DFT results

InAl3As4 (space group P-4m2), neutral Al-on-As antisite (next to 2 Al and 2 In), 32-atom cell / LDA / maximum atom-resolved spin moment: 0.000 μ_B
ZnLiN (space group F-43m, No. 216) / RPBE+D3 / calculated smallest direct gap: 0.531 eV; vs expt.: band gap 1.91 eV (at an unstated temperature)
Al2Ga3InP6 (space group P3m1, No. 156) / GFN1-xTB (tight binding) / Voigt–Reuss–Hill shear modulus: 35.96 GPa / aggregate Young's modulus Y (VRH): 92.28 GPa / C11: 122.2 GPa / C12: 48.95 GPa / C13: 36.78 GPa / C33: 149.9 GPa
LaY2 (space group P-6m2) / PBEsol / heat of formation: 0.03 eV per atom
Heusler GaMnCo2 (space group Fm-3m, No. 225), (110)-oriented surface, 4.0 Å film / PBEsol / average nearest-neighbour interatomic distance: 2.389 Å / distance between the top and bottom atomic planes of the slab: 2.470 Å / shortest interatomic distance: 2.365 Å
TiZrSi2 (space group Pmn21, No. 31), (100)-oriented surface, 5.6 Å film / PBE / surface energy γ: 1.81 J/m2
W2Ta2S5Se3 (space group Cm, No. 8), neutral S antisite on the Se site (S_Se) (site 1 of 3), 24-atom cell, from the pure elements / PET-OMat-S (machine-learned potential) (remark: doubtful: it includes the strain energy of another functional's geometry) / defect formation enthalpy ΔHf: -0.50 eV
Al5P4As (space group Cm), neutral Al vacancy (next to 1 As and 3 P), 30-atom cell, from the pure elements / PET-OMat-S (machine-learned potential) / defect formation enthalpy ΔHf: 4.93 eV
Pb3SSe2 (space group Immm), (001) surface, 6.4 Å film / LDA / E_vac − EF: 4.72 eV
TaMoS4 (space group P-6m2, No. 187), neutral vacancy on the Mo sublattice (V_Mo), 24-atom cell / LDA / density of states within about 0.4 eV of the Fermi energy: 0.689 states/eV per atom
Mn2Fe2Co (space group C2/m) / PET-OMat-S (machine-learned potential) / softest optical mode frequency at q = 0 (negative if unstable): 144.6 1/cm
TiZrO4 (space group P2/c, No. 13), (001)-oriented surface, 12.7 Å film / PBE+U / ionisation energy: 5.88 eV